[DFT (PBEsol)] Mg3SbH3 (Pm-3m): elastic constant C44 = 19.80 GPa
[DFT (PBEsol)] GeSe, sheet, +3% uniaxial strain along a shortest lattice vector, other dimensions held: ionization potential = 4.61 eV
[DFT (PBEsol)] TiV2NbO8 (Pm): density of states within about 0.4 eV of the Fermi level = 0.321 states/eV per atom, spin polarisation near the Fermi level = 46.19 %, largest spin moment on one atom = 0.924 μB
[DFT (PBE)] Ir11Ni (P-6m2), at a pressure of 4 GPa: change in volume = -1.166 %
[DFT (PBEsol)] LaYAl2O6 (I-42m), at a pressure of 3 GPa: mean electron effective mass = 0.62 electron masses
[SevenNet-0 (machine-learned potential)] 2H-silver cobalt oxide, ε_biax = +2.25% in the (0001) plane, all other strains zero: energy relative to the unstrained cell = 9.408 meV/atom, mean in-plane stress, positive in tension = 4.958 GPa
[DFT (PBE)] YScGaN3 (Imm2), -3% biaxial strain in the (001) plane: calculated band gap = 0.65 eV
[PBE+U] Mg2CoO3F (Pnma): formation energy = -2.50 eV per atom
[GFN1-xTB (tight binding)] WSSe (P-3m1), +1.5% uniaxial strain along [11-20], other dimensions held: calculated band gap = 1.47 eV [experimental value: WSSe (P3m1): optical gap 1.9 eV (film, 1 layer, 0 K, photoluminescence)]
[DFT (r2SCAN)] Si3C (P-4m2), (001) plane strained biaxially by +2.4%: lowest optical phonon at the zone centre (negative if imaginary) = 206.7 cm⁻¹
[MACE-MPA-0 (machine-learned potential)] Hf2Au3Ga3 (Amm2): volume = 17.6 Å³ per atom
[DFT (LDA)] Ga4Te2SeS, sheet, -1.2% biaxial strain in its plane: mean distance to the nearest neighbour = 2.433 Å, height between the outermost atoms = 5.170 Å, shortest distance from Te to its first shell of neighbours = 2.592 Å, longest distance from Te to its first shell of neighbours = 2.621 Å
[DFT (r2SCAN)] InTe (Fm-3m): volume = 30.3 Å³ per atom [experimental value: volume 29.22 Å³/atom (diffraction)]
[DFT (PBEsol)] FeCoPtNi (Pmmm), ε_biax = +1.6% in the (010) plane, all other strains zero: density of states within about 0.2 eV of the Fermi level = 0.747 states/eV per atom, mean Fermi velocity = 3.569 10⁵ m/s, spin polarisation near the Fermi level = -46.91 %, largest spin moment on one atom = 2.887 μB, mean in-plane stress, positive in tension = 7.476 GPa
[RPBE] CaAu5 (F-43m): calculated band gap = 0.00 eV [experimental value: band gap 0 eV (AuBe5 type, a metal, no gap)]
[GFN1-xTB (tight binding)] WMoS4 (P-6m2), +2% uniaxial strain along [11-20], other dimensions held (remark: doubtful: it relaxed to a cell whose proportions differ from the given one's by over 8%; without LO-TO splitting): highest zone-center phonon frequency = 438 cm⁻¹